Calculated properties

compound, symmetry, experiment, functional, remark, bulk over shear modulus, longitudinal sound speed [km/s], transverse sound speed [km/s], mean sound speed [km/s], Debye temperature [K], minimum lattice thermal conductivity [W/(m K)]
TaVCSe₂, "P3m1, #156", -, r²SCAN+rVV10, "metallic, and in good metals electrons carry most of the heat", 1.43, 3.98, 2.40, 2.65, 312, 0.76
MgMn₂F₆, "P4₂/mnm, #136", -, r²SCAN+U, -, 2.77, 6.27, 3.10, 3.48, 448, 1.3
BaNi₃, "P6₃/mmc, #194", -, r2SCAN, "metallic, and in good metals electrons carry most of the heat", 2.47, 4.28, 2.19, 2.46, 273, 0.67
YZr4N6, Cmcm, -, r2SCAN, "metallic, and in good metals electrons carry most of the heat", 1.70, 7.80, 4.48, 4.97, 634, 1.7
PtIrTe₆, "R-3, #148", -, r²SCAN+rVV10, "metallic, and in good metals electrons carry most of the heat", 2.19, 3.68, 1.96, 2.19, 223, 0.49
SrPdP2O7, Imma, -, r2SCAN, -, 2.22, 5.23, 2.78, 3.10, 387, 1.1
Sc₂Ta₃C₄, "C2/m, #12", -, r2SCAN, "metallic, and in good metals electrons carry most of the heat", 1.43, 6.49, 3.90, 4.32, 550, 1.5
BaZn₂P₂, "I4/mmm, #139", -, r2SCAN, -, 1.83, 4.52, 2.54, 2.82, 304, 0.70
Pd₅AuSb, "P4/mmm, #123", -, r2SCAN, "metallic, and in good metals electrons carry most of the heat", 3.71, 4.22, 1.88, 2.12, 245, 0.67
V₂MoCo, "P4/mmm, #123", -, r2SCAN, "metallic, and in good metals electrons carry most of the heat", 2.14, 6.61, 3.55, 3.96, 499, 1.4
CrTi₅(PO₄)₆, "P1, #1", -, r²SCAN+U, -, 2.98, 8.18, 3.94, 4.43, 573, 1.7
Ag₂Co₂F₇, "I4₁/amd, #141", -, r²SCAN+U, "metallic, and in good metals electrons carry most of the heat", 3.05, 4.97, 2.37, 2.67, 339, 0.98
La₂MgIr₂Al, "Ibam, #72", -, r2SCAN, "metallic, and in good metals electrons carry most of the heat", 3.62, 3.52, 1.58, 1.78, 189, 0.47
LaBS3, P21/m, -, r2SCAN, -, 2.76, 4.26, 2.10, 2.36, 251, 0.60
Ba4Zn2Al3, C2/m, -, r2SCAN, "metallic, and in good metals electrons carry most of the heat", 1.46, 3.25, 1.94, 2.15, 201, 0.39
MnNbO₃, "P-1, #2", -, r²SCAN+U, -, 2.76, 6.61, 3.27, 3.67, 480, 1.4
LaMoO₄Br, "Pc, #7", -, r2SCAN, -, 2.29, 4.54, 2.38, 2.67, 310, 0.79
CaBe2Ge2-type UCo₂P₂, -, -, r2SCAN, "metallic, and in good metals electrons carry most of the heat", 1.88, 5.54, 3.09, 3.44, 426, 1.1
TiW₇, "R-3m, #166", -, r2SCAN, "metallic, and in good metals electrons carry most of the heat", 2.11, 5.21, 2.81, 3.13, 371, 0.95
Y₂MgAl₃, "P6₃/mmc, #194", -, r2SCAN, "metallic, and in good metals electrons carry most of the heat", 1.41, 6.15, 3.71, 4.10, 440, 0.98
Ba₂BiPtO₆, "Fm-3m, #225", -, r2SCAN, "metallic, and in good metals electrons carry most of the heat", 1.28, 4.52, 2.80, 3.09, 372, 0.93
YSbS₃, "P2₁/m, #11", -, r²SCAN+rVV10, -, 1.92, 4.88, 2.71, 3.02, 316, 0.71
Y₁₂Pd₆Al, "Im-3, #204", -, r2SCAN, "metallic, and in good metals electrons carry most of the heat", 2.57, 4.04, 2.04, 2.29, 231, 0.52
K₃Pb₂NpTe₆, "C2/m, #12", -, r²SCAN+rVV10, "metallic, and in good metals electrons carry most of the heat", 2.03, 2.84, 1.55, 1.72, 155, 0.30
Zr₂Rh, "I4/mcm, #140", Debye temperature = 188 K (calorimetric), r2SCAN, "metallic, and in good metals electrons carry most of the heat", 14.0, 4.09, 1.04, 1.19, 131, 0.47
C₁₂H₁₆FeN₂O₈, "C2/m, #12", -, r²SCAN+rVV10, -, 2.96, 4.06, 1.96, 2.20, 317, 1.0
MnIr₃, "P6₃/mmc, #194", -, r2SCAN, "metallic, and in good metals electrons carry most of the heat", 2.13, 4.92, 2.64, 2.95, 365, 0.98
orthorhombic zinc monoantimonide, "Pbca, #61", "longitudinal speed of sound = 3.912 km/s (300 K, Hill average of the ultrasonic elastic constants of Balazyuk et al.), transverse speed of sound = 2.206 km/s (polycrystal, 295 K, ultrasonic pulse-echo), mean speed of sound = 2.462 km/s (polycrystal, 295 K, Debye average of ultrasonic speeds), Debye temperature = 225 K (orthorhombic, 80 K)", r2SCAN, -, 1.58, 4.01, 2.35, 2.61, 267, 0.58
Sc₂VInC, "P4/mmm, #123", -, r2SCAN, "metallic, and in good metals electrons carry most of the heat", 1.32, 6.65, 4.09, 4.51, 521, 1.2
PdSe, P42/mbc, -, r2SCAN, -, 4.23, 4.22, 1.79, 2.03, 222, 0.59
SrSc₄Pd₅, "P4/mmm, #123", -, r2SCAN, "metallic, and in good metals electrons carry most of the heat", 2.63, 4.58, 2.30, 2.58, 287, 0.71
Zr₆RhIn₂, "P-62m, #189", -, r2SCAN, "metallic, and in good metals electrons carry most of the heat", 2.18, 4.86, 2.59, 2.90, 308, 0.71